Crystal & Symmetry & Case & Method & Remark & Result & measured \\
\hline
Hf3VN4 & Pm-3m & - & PET-OMat-S (machine-learned potential) & not the ground state & frequency of the lowest Γ-point optical mode (negative values denote imaginary frequencies) 113.6 1/cm & - \\
vanadium nitride & No. 189 & constrained to the TaN lattice & r2SCAN & doubtful & electronic DOS in a window of about ±0.2 eV centered on the Fermi energy 0.371 states/eV per atom & - \\
vanadium tungsten silicide VWSi$_4$ & No. 65 & - & PBEsol & - & cell volume per atom 13 Å^3/atom & - \\
Ti$_2$NbCN$_2$ & No. 107 & - & LDA & - & electronic DOS in a window of about ±0.2 eV centered on the Fermi energy 0.314 states/eV per atom & - \\
ordered Sc$_{0.5}$Al$_{0.5}$N & No. 160 & - & PBEsol & - & bulk modulus K 166 GPa & - \\
rutile tin dioxide & - & -3% biaxial strain parallel to (001), zero out-of-plane strain & HSE06+D3(BJ) & - & calculated smallest valence-to-conduction band gap at the same k-point 3.449 eV & unstrained SnO2 (rutile, P42/mnm): band gap = 3.5 eV \\
NiAs-type nickel(II) telluride & No. 194 & - & PBEsol & - & Fermi-surface average of v$_F$ 5.191 10⁵ m/s; intraband plasma energy for polarisation parallel to the basal plane 5.598 eV; c-axis unscreened plasma energy 6.637 eV; direction-averaged ρλ 8.294 10⁻¹⁶ Ω m²; in-plane ρ$_0$ × λ (⊥ c) 9.727 10⁻¹⁶ Ω m²; ρλ along the c-axis 6.407 10⁻¹⁶ Ω m² & - \\
SiTiN2 & P4/nmm & - & LDA & - & electronic DOS in a window of about ±0.2 eV centered on the Fermi energy 0.376 states/eV per atom & - \\
Ta-W-Co compound TaWCo$_6$ & No. 187 & - & WC & - & electronic DOS in a window of about ±0.2 eV centered on the Fermi energy 0.948 states/eV per atom & - \\
NbSiC$_2$ & No. 156 & - & r2SCAN & - & direction-averaged ρλ 10.75 10⁻¹⁶ Ω m²; in-plane ρ$_0$ × λ (⊥ c) 12.19 10⁻¹⁶ Ω m²; ρλ along the c-axis 8.702 10⁻¹⁶ Ω m²; Poisson's ratio (Voigt–Reuss–Hill average) 0.294; longitudinal sound speed in the polycrystalline material 8.166 km s⁻¹; transverse acoustic velocity v$_T$ in polycrystalline form 4.411 km s⁻¹ & - \\
YCuAs2 & P4/nmm & - & PBEsol & - & cell volume per atom 18 Å^3/atom & volume = 18.67 Å³/atom (293 K, diffraction) \\
indium aluminum arsenide In$_2$AlAs$_3$ & No. 156 & - & PET-OMAD-S (machine-learned potential) & without LO-TO splitting & highest phonon wavenumber at q = 0 (without LO–TO splitting) 344 1/cm & - \\
rock-salt cadmium oxide & - & ε$_{biax}$ = +0.75% in the (111) plane & SevenNet-0 (machine-learned potential) & - & strain energy E$_s$ 0.904 meV atom⁻¹; average in-plane stress (σ$_{xx}$ + σ$_{yy}$)/2 (tensile > 0) 1.406 GPa & - \\
A15 V$_3$Sb & - & - & PBE & doubtful & electronic DOS in a window of about ±0.2 eV centered on the Fermi energy 0.558 states/eV per atom & - \\
ScInN2 & P3m1 & - & r²SCAN+SOC & - & effective mass of electrons 0.22 m₀ & - \\
2H delafossite copper gallium oxide & - & - & r2SCAN & - & calculated smallest valence-to-conduction band gap at the same k-point 2.176 eV & CuGaO2 (Pna21): band gap = 1.47 eV (powder, diffuse reflectance absorption edge) \\